Simulation summary

CSi7 [Amm2], -0.5% uniaxial strain along [010] / GFN1-xTB (tight binding) / volume per atom 19.0 Å3/atom
Cu3TaSe4 [P-43m] / GGA-PBEsol / volume per atom 22.0 Å3/atom
chalcopyrite CuAlSe2 [I-42d] / PET-OMat-S+D3(BJ) (machine-learned potential) / volume per atom 21.3 Å3/atom; vs expt.: volume 21.54 Å³/atom (diffraction)
GaAlSb2 [P3m1] / PET-OMAD-S (machine-learned potential) / volume per atom 28.8 Å3/atom
C15 ZrZn2 [Fd-3m], at 2 GPa / DFT-LDA / volume per atom 15.2 Å3/atom; vs expt.: ZrZn2 (Fd-3m) at ambient pressure: volume 16.86 Å³/atom (diffraction)
rutile TiO2, +2% uniaxial strain along [100] / GGA-PBEsol / volume per atom 10.4 Å3/atom; vs expt.: unstrained TiO2 (P42/mnm): volume 10.38 Å³/atom (diffraction)
MgCu2O3 [Pmmn] / CHGNet 0.3.0 (machine-learned potential) / volume per atom 10.4 Å3/atom; vs expt.: volume 9.94 Å³/atom (diffraction)
PbGeO3 [R32] / MACE-MPA-0 (machine-learned potential) / volume per atom 13.3 Å3/atom; vs expt.: PbGeO3 (R-3): volume 17.08 Å³/atom (293 K, diffraction)